DFT results

When α-MnS (space group Fm-3m, no. 225) ((001) plane strained biaxially by -2.4%) is calculated with rev-vdW-DF2 (remark: not the ground state), the volume is 15.2 Å³ per atom. As measured, unstrained MnS (Fm-3m) has a volume of 17.82 Å³/atom (diffraction). When Cs (space group Im-3m, no. 229) (uniaxial strain ε = -0.8% along [001]) is calculated with r2SCAN (remark: doubtful), the volume is 122.4 Å³ per atom. In the lab, unstrained Cs (Im-3m) shows a volume of 111.66 Å³/atom (78 K, diffraction).